{"formula": "scheelite-type BaMoO4", "sg": "I4_1/a, No. 88", "xc": "fully quasi-harmonic phonons in HSE06 (with r2SCAN's k-mesh correction)", "directionally averaged coefficient of linear thermal expansion at room temperature from HSE06 within the full quasiharmonic approximation [ppm/K]": 15.4, "experimental value": "linear thermal expansion coefficient = 8.53 10⁻⁶/K (powder, 298 to 1273 K, high-temperature X-ray diffraction)"}